We ran r2SCAN meta-GGA on rhombohedral B2 Cu3 In1 O6 in R3̄ and found that its B_0 is 113 GPa.

When tetragonal copper magnesium oxide (Cu₄MgO₅) in I4/m is calculated with r2SCAN+rVV10, the net magnetic moment μ is 0.0 Bohr magnetons per atom.

When Th4C3N in R-3m is calculated with r2SCAN meta-GGA, the calculated density is 10.69 g/cm³, the energy relative to competing phases is 3 meV/atom, the cohesive energy E_c is 7.19 eV atom⁻¹ and the DOS(E_F) is 0.31 per eV per atom.

We ran r2SCAN meta-GGA on the (201) surface of L10 NiPt in P4/mmm and found that its work function is 4.8 eV.

We ran r2SCAN meta-GGA on triclinic O48 Pb15 Te1 Zr16 in P1 and found that its elastic shear modulus is 53 GPa and its modulus of elasticity is 133 GPa.

When tetragonal gadolinium niobium oxide (GdNbO₄) in I4₁/amd is calculated with r2SCAN meta-GGA, the B_0 is 132 GPa. Measurements on GdNbO4 (C2/c) find a bulk modulus of 164 GPa (powder, high-pressure X-ray diffraction).

We ran r2SCAN meta-GGA on hexagonal lutetium silver copper oxide (Lu₂AgCuO₄) in P6̄m2 and found that its V/N is 15 A^3/atom.

When Fe6AlMoP8Se8 in P1 is calculated with r2SCANh, the net magnetic moment μ is 0.0 Bohr magnetons per atom.

We ran r2SCAN meta-GGA on Li2Mg2Hf3N6 in C2/m and found that its V/N is 11 A^3/atom.

When the (151) facet of orthorhombic Pd₅Au₄In intermetallic in Cmmm is calculated with r2SCAN meta-GGA, the work function is 5.0 eV.

We ran optB86b-vdW on trigonal Mo1 S2 Ta1 Te2 in P3̄m1 and found that its net magnetic moment μ is 0.0 Bohr magnetons per atom.

When orthorhombic nickel indium oxide (Ni₂In₂O₇) in Imma is calculated with r2SCAN meta-GGA, the net magnetic moment μ is 0.0 Bohr magnetons per atom.

We ran r2SCAN+rVV10 on KPb5GaO12 in C2/m and found that its V/N is 15 A^3/atom.

We ran r2SCAN meta-GGA on tetragonal Ge1 Hg3 P2 Se2 in P4̄m2 and found that its formation energy from the elements is -0.1 eV atom⁻¹.

When interstitial fluorine (Fᵢ) in orthorhombic Ga10 O19 Si2 in Cmc2₁ is calculated with the study of a defect (r2SCAN, against HSE06's band edges, with one trapped carrier's self-interaction removed), the defect formation energy at mid-gap under the most favorable growth conditions is 0.55 eV and the F_i formation energy (E_F at midgap, elemental F reference) is -2.19 eV.

When monoclinic iron indium telluride (Fe₃InTe₃) in P2₁/m is calculated with r2SCAN meta-GGA, the calculated density is 6.79 g/cm³, the energy relative to competing phases is 132 meV/atom, the cohesive energy E_c is 3.40 eV atom⁻¹ and the DOS(E_F) is 0.60 per eV per atom.